Computed values

With PBEsol+DMFT at 600 K with J = 0 eV and a fixed double counting, paramagnetic, we obtain for Heusler Co2NbGa (j: 0.0, double counting: fixed, bands: pbesol, kelvin: 600) an energy gap from paramagnetic DMFT of 0.0 eV, a DMFT mass enhancement of 1.44, a linear specific-heat coefficient γ (DMFT, per f.u.) of 18.7 mJ/(mol K²), a largest persistent on-site moment along one axis in the paramagnetic DMFT solution of 0.24 Bohr magnetons and a largest equal-time local moment along one axis in DMFT of 1.58 Bohr magnetons.
Calculations on HfMnGe (space group P-62m) with r2SCAN+DMFT at 600 K with a fixed double counting, paramagnetic yield an energy gap from paramagnetic DMFT of 0.0 eV, a largest equal-time local moment along one axis in DMFT of 2.46 Bohr magnetons and a long-lived local magnetic moment (DMFT) of 1.60 Bohr magnetons.
Calculations on Ni3Pd7 (space group C2/m) (u: 4.0, double counting: fixed, bands: pbesol, kelvin: 600) with PBEsol+DMFT at 600 K with U = 4 eV and a fixed double counting, paramagnetic yield an energy gap from paramagnetic DMFT of 0.0 eV, a DMFT mass enhancement of 1.54, a linear specific-heat coefficient γ (DMFT, per f.u.) of 109.9 mJ/(mol K²), a largest persistent on-site moment along one axis in the paramagnetic DMFT solution of 0.56 Bohr magnetons and a largest equal-time local moment along one axis in DMFT of 1.13 Bohr magnetons.
With PBEsol+DMFT at 600 K with a fixed double counting, paramagnetic, we obtain for L21 Co2MnSb an energy gap from paramagnetic DMFT of 0.0 eV, a largest equal-time local moment along one axis in DMFT of 3.73 Bohr magnetons and a largest persistent on-site moment along one axis in the paramagnetic DMFT solution of 3.60 Bohr magnetons.
Calculations on CoAl2 (space group Fd-3m) with PBEsol+DMFT at 600 K with a fixed double counting, paramagnetic yield an energy gap from paramagnetic DMFT of 0.0 eV, a DMFT mass enhancement of 1.25, a linear specific-heat coefficient γ (DMFT, per f.u.) of 4.9 mJ/(mol K²), a largest equal-time local moment along one axis in DMFT of 1.31 Bohr magnetons and a largest persistent on-site moment along one axis in the paramagnetic DMFT solution of 0.10 Bohr magnetons.
In the lab, Sr2CuO3 (Immm) shows an optical gap of 1.5 eV (roughly, the absorption edge, at an unstated temperature). With PBEsol+DMFT at 600 K with a fixed double counting, paramagnetic, we obtain for Sr2CuO3 (distrontium cuprate) (space group #71) (double counting: fixed, bands: pbesol, kelvin: 600) an energy gap from paramagnetic DMFT of 0.0 eV, a DMFT mass enhancement of 2.18, a linear specific-heat coefficient γ (DMFT, per f.u.) of 3.9 mJ/(mol K²), a largest persistent on-site moment along one axis in the paramagnetic DMFT solution of 0.25 Bohr magnetons and a largest equal-time local moment along one axis in DMFT of 0.79 Bohr magnetons.
Calculations on Mn3Co4Si (space group #139) with r2SCAN+DMFT at 600 K with a fixed double counting, paramagnetic yield an energy gap from paramagnetic DMFT of 0.0 eV, a largest equal-time local moment along one axis in DMFT of 3.48 Bohr magnetons and a largest persistent on-site moment along one axis in the paramagnetic DMFT solution of 3.25 Bohr magnetons.
With r2SCAN+DMFT at 600 K, paramagnetic, we obtain for Sr5Mn2N6 (space group #15) (double counting: following, bands: r2scan, kelvin: 600) an energy gap from paramagnetic DMFT of 0.0 eV and a largest equal-time local moment along one axis in DMFT of 2.52 Bohr magnetons.
Calculations on Nb4Co4Si7 (space group #139) with PBEsol+DMFT at 600 K with a fixed double counting, paramagnetic yield an energy gap from paramagnetic DMFT of 0.0 eV, a DMFT mass enhancement of 1.18, a linear specific-heat coefficient γ (DMFT, per f.u.) of 23.2 mJ/(mol K²), a largest equal-time local moment along one axis in DMFT of 1.72 Bohr magnetons and a largest persistent on-site moment along one axis in the paramagnetic DMFT solution of 0.10 Bohr magnetons.
With r2SCAN+DMFT at 600 K with a fixed double counting, paramagnetic, we obtain for Fe5CoGa2 (space group Pbam) an energy gap from paramagnetic DMFT of 0.0 eV, a largest equal-time local moment along one axis in DMFT of 2.36 Bohr magnetons and a largest persistent on-site moment along one axis in the paramagnetic DMFT solution of 1.85 Bohr magnetons.
With r2SCAN+DMFT at 600 K with a fixed double counting, paramagnetic, we obtain for MnFe2Co3 (space group P4/mmm) an energy gap from paramagnetic DMFT of 0.0 eV, a largest equal-time local moment along one axis in DMFT of 3.49 Bohr magnetons and a long-lived local magnetic moment (DMFT) of 3.26 Bohr magnetons.
Calculations on ZrIrAl5 (space group #123) with r2SCAN+DMFT at 600 K with a fixed double counting, paramagnetic yield an energy gap from paramagnetic DMFT of 0.0 eV and a DMFT mass enhancement of 1.01.